{"compound": "Mo3TlTe3", "space_group": "P63/m", "system": "-0.75% uniaxial strain along [11-20]", "method": "PET-OMat-S (machine-learned potential)", "volume [Å³ per atom]": 27.0, "experiment": "unstrained Mo3TlTe3 (P63/m): volume 25.20 Å³/atom (diffraction)"}
{"compound": "SnHgSeTe", "space_group": "Pm", "method": "r2SCAN", "formation energy [eV per atom]": -0.23}
{"compound": "Hf2RuNi", "space_group": "P4/mmm", "method": "PBE", "volume [Å³ per atom]": 16.7}
{"compound": "LiPdSn2", "space_group": "Fm-3m", "method": "PBEsol", "calculated band gap [eV]": 0.00}
{"compound": "Ba2SnZrO6", "space_group": "P4/mmm", "method": "HSE06", "calculated band gap [eV]": 4.02, "experiment": "BaZr0.5Sn0.5O3 (alloy, Pm-3m): band gap 4.2 eV (UV-vis diffuse reflectance at room temperature)"}
{"compound": "Li2PbGeS4", "space_group": "I-4", "system": "-3% biaxial strain in the (001) plane", "method": "SevenNet-0 (machine-learned potential)", "volume [Å³ per atom]": 24.0}
{"compound": "Co4Cu", "space_group": "Cm", "method": "MEAM (force field)", "shear modulus (Hill average) [GPa]": 79.41, "Young's modulus (Hill average) [GPa]": 209.6, "Poisson's ratio (Hill average)": 0.320, "longitudinal speed of sound in a polycrystal [km/s]": 5.843, "transverse speed of sound in a polycrystal [km/s]": 3.007, "elastic Debye temperature [K]": 446.5}
{"compound": "ordered Hg0.2Cd0.8S0.8Se0.2", "space_group": "I-4m2", "system": "on the lattice of PbCd4S4Se", "method": "LDA", "calculated band gap [eV]": 0.29}
{"compound": "BaSrZrSnO6", "space_group": "P42/mmc", "method": "PBEsol", "density [g/cm³]": 6.277, "mean distance to the nearest neighbour [Å]": 2.227, "lattice constant a [Å]": 5.820, "lattice constant c [Å]": 8.292}
{"compound": "Ni2AuAg", "space_group": "C2/m", "system": "no spin", "method": "r2SCAN+rVV10", "density of states within about 0.4 eV of the Fermi level [states/eV per atom]": 1.115}
{"compound": "InAlO3", "space_group": "R3c", "system": "+1.5% uniaxial strain along [1-100]", "method": "PBEsol", "calculated band gap [eV]": 2.33}
{"compound": "ordered In0.5Ga0.5S0.5Te0.5", "space_group": "Pmn21", "system": "+3% uniaxial strain along [100], other dimensions held", "method": "RPBE", "remark": "doubtful", "mean electron effective mass [electron masses]": 0.42}
{"compound": "YAgTi2O6", "space_group": "I-42m", "method": "PBEsol", "remark": "doubtful: it includes the strain energy of another functional's geometry", "formation energy [eV per atom]": -2.72}
{"compound": "TiNbN2", "space_group": "C2/m", "system": "+1.6% uniaxial strain along [100]", "method": "PET-OMAD-S (machine-learned potential)", "energy relative to the unstrained cell [meV/atom]": 2.261, "uniaxial stress, positive in tension [GPa]": 4.565}
{"compound": "PtFe3", "space_group": "P4/mmm", "system": "on the lattice of MnFe3", "method": "LDA", "calculated band gap [eV]": 0.00}
{"compound": "Hg3PAs", "space_group": "P-6m2", "method": "PET-OMAD-S (machine-learned potential)", "volume [Å³ per atom]": 25.4}